DFT results

compound & space group & system & theory & remark & result & lab value \\
\hline
TaHfVC$_3$ & I4mm & (110) slab, slab thickness = 8.8 Å & HSE03 & - & workfunction 3.52 eV & - \\
Ni$_2$YCaAs$_2$ & P$\bar{3}$m1 & - & LDA & - & mean density of states in a window of roughly ±0.4 eV centred on E$_F$ 0.551 states/eV per atom & - \\
AgPt$_3$ & R$\bar{3}$m & - & PBEsol & - & ΔH$_f$ 0.00 eV per atom & - \\
SnZrS$_4$ & Pmn2$_1$ & Mo$_{Sn}$ defect, sublattice concentration 1/4 & r²SCAN+rVV10 & doubtful & total magnetic moment per cell 0.224 μB; maximum local spin moment 0.221 μB & - \\
Al$_2$Pd$_8$Sb & C2/m & (100) slab, slab thickness = 6.6 Å & HSE03 & doubtful: it includes the strain energy of another functional's geometry & surface energy per unit area 1.63 J/m² & - \\
chalcopyrite CuBS$_2$ & - & Zn$_{Cu}$ defect, dopant: Zn, 10% & HSE06 & - & computed largest E$_g$ near the Fermi energy 2.621 eV; computed energy gap between occupied and unoccupied states 0.000 eV & CuBS2 (I-42d): optical gap = 3.61 eV (at an unstated temperature, by diffuse reflectance, on a powder) \\
SnFeAg$_2$Se$_4$ & Pmn2$_1$ & - & TM & not the ground state & maximum local spin moment 3.186 μB & - \\
AuZr$_8$ & I4/mmm & (001) slab, slab thickness = 4.2 Å & r2SCAN & - & surface energy per unit area 1.45 J/m² & - \\
Ti2Ta2Zn & Fmmm & (010) surface, 6.5 Å film & r2SCAN & - & mean nearest-neighbour (NN) spacing 2.735 Å; film thickness (nucleus to nucleus) 4.330 Å; smallest interatomic separation 2.549 Å & - \\
Sc4Ru3Pd & P4/mmm & Pt substituting for Pd, 1 in 4 & PBEsol & - & substitution energy E$_{sub}$ -0.67 eV & - \\
cadmium pyrophosphate & P$\bar{1}$ & v$_{P}^{0}$ defect (site 1 of 2), cell size N$_{atoms}$ = 44 & PBEsol & doubtful & computed largest E$_g$ near the Fermi energy 1.280 eV & - \\
Cd$_3$Se$_2$Te & Imm2 & (100) slab, slab thickness = 13.2 Å & r2SCAN & - & ionization potential (IP) 5.81 eV & - \\